{"formula": "IrAgGa6 intermetallic", "sg": "P-6m2", "case": "at a pressure of 2 GPa", "xc": "PET-OMAD-S (machine-learned potential)", "V/N [A^3/atom]": 16.7}
{"formula": "NiS", "sg": "Fm-3m", "xc": "PBEsol", "elastic tensor component C44 [GPa]": 30.49, "Poisson's ratio νH in the Hill approximation": 0.347, "polycrystalline longitudinal elastic wave velocity vl [km s⁻¹]": 6.195, "isotropic aggregate VS [km s⁻¹]": 2.997, "θD^el [K]": 431.0, "experiment": "NiS (phase not stated): Debye temperature 287 K (calorimetric, from heat capacity near 40 K, apparently counted per formula unit rather than per atom)"}
{"formula": "beryllium cadmium oxide (Be3CdO4)", "sg": "I-42m", "case": "constrained to the Be3MgO4 lattice", "xc": "PBE", "electron band mass [mₑ]": 0.40}
{"formula": "Re2S3Se", "case": "two-dimensional (2D) nanosheet", "xc": "r2SCAN", "remark": "doubtful", "workfunction [eV]": 4.74}
{"formula": "wurtzite-stannite MgCu2SiSe4", "case": "under uniaxial strain of -4.5% in the [100] direction", "xc": "LDA", "electron band mass [mₑ]": 0.11}
{"formula": "Sn2GeTe3", "sg": "P-3m1", "xc": "HSE06@PBE", "theoretical energy gap [eV]": 0.38}
{"formula": "rock-salt barium sulfide", "sg": "Fm-3m", "case": "+2% [110] uniaxial strain, lateral dimensions fixed", "xc": "B3LYP", "theoretical energy gap [eV]": 3.61, "experiment": "unstrained BaS (Fm-3m): band gap 3.88 eV"}
{"formula": "dinickel germanide (Ni2Ge)", "sg": "P63/mmc", "case": "at a pressure of 15 GPa", "xc": "PBE", "(V − V0)/V0 [%]": -6.868}
{"formula": "Sn3S5Se", "sg": "Cm", "case": "+1.5% shear deformation between [100] and [010]", "xc": "PBE+D3", "remark": "doubtful: the k-points may have missed a band edge, or a crossing of bands", "theoretical lowest direct bandgap [eV]": 1.128}
{"formula": "indium gallium selenide (InGaSe2)", "sg": "R3m", "case": "under uniaxial strain of +4.5% in the [1-100] direction", "xc": "LDA", "E_strain [meV/atom]": 11.00, "uniaxial normal stress (compression negative) [GPa]": 3.002}
{"formula": "sodium tantalum niobium arsenide (Na2TaNbAs4)", "sg": "C2/m", "xc": "PET-OMat-S (machine-learned potential)", "remark": "doubtful: it relaxed to a cell whose proportions differ from the given one's by over 8%", "modulus of rigidity (Hill average) [GPa]": 16.77, "polycrystalline Young's modulus (Hill) [GPa]": 44.74}
{"formula": "Al3AsSb2", "sg": "P3m1", "xc": "PBE", "hole effective mass (harmonic mean over directions) [mₑ]": 0.188}
{"formula": "K2NiF4-type distrontium ruthenate", "xc": "PET-OMat-S (machine-learned potential)", "V/N [A^3/atom]": 14.0, "experiment": "volume 13.56 Å³/atom (diffraction)"}
{"formula": "Mo2RuCo intermetallic", "sg": "P3m1", "xc": "LAK", "magnetization M [μB per atom]": 0.37}
{"formula": "Hf2W intermetallic", "sg": "Cmmm", "xc": "PET-MAD-S 1.6 (machine-learned potential)", "ΔHf [eV/atom]": 0.16}
{"formula": "ScBN2", "sg": "R3m", "xc": "PBE", "V/N [A^3/atom]": 10.1}
{"formula": "Cd2SnGeO6", "sg": "R3", "case": "+2.4% (0001) biaxial strain", "xc": "MACE-MPA-0 (machine-learned potential)", "V/N [A^3/atom]": 13.0}
{"formula": "diiridium phosphide (Ir2P)", "sg": "Fm-3m", "xc": "MACE-MPA-0 (machine-learned potential)", "polycrystalline longitudinal elastic wave velocity vl [km s⁻¹]": 5.230, "isotropic aggregate VS [km s⁻¹]": 2.706, "θD^el [K]": 372.1}
{"formula": "LaLuSi2O7", "sg": "C2", "case": "+6.75% shear deformation between [100] and [010]", "xc": "PBEsol", "remark": "doubtful", "hole effective mass (harmonic mean over directions) [mₑ]": 1.969}
{"formula": "Ca2Mg4AsBi3", "sg": "Cm", "case": "-1.2% uniaxial strain along [001]", "xc": "HSE06@PBE", "theoretical lowest direct bandgap [eV]": 1.042}
{"formula": "potassium lithium gold oxide (KLi2AuO2)", "sg": "I4mm", "xc": "PBE", "V/N [A^3/atom]": 14.9}
{"formula": "Sn3N2P2", "sg": "P21/m", "xc": "PBEsol", "average DOS within approximately ±0.4 eV of the Fermi level [states/eV per atom]": 0.070, "modulus of rigidity (Hill average) [GPa]": 33.26, "polycrystalline Young's modulus (Hill) [GPa]": 83.28}
{"formula": "strontium sulfide (SrS)", "sg": "Fm-3m", "case": "constrained to the SrSe lattice", "xc": "PET-OMat-S (machine-learned potential)", "remark": "without LO-TO splitting", "top zone-centre optical mode [1/cm]": 125, "experiment": "unstrained SrS (NaCl type, Fm-3m): zone-centre TO phonon 194 cm⁻¹"}
{"formula": "C54 titanium disilicide", "case": "-1.5% (010) biaxial strain", "xc": "PBE", "average DOS within approximately ±0.2 eV of the Fermi level [states/eV per atom]": 0.362, "E_strain [meV/atom]": 9.021, "half-trace of the in-plane stress tensor (compression negative) [GPa]": -7.088}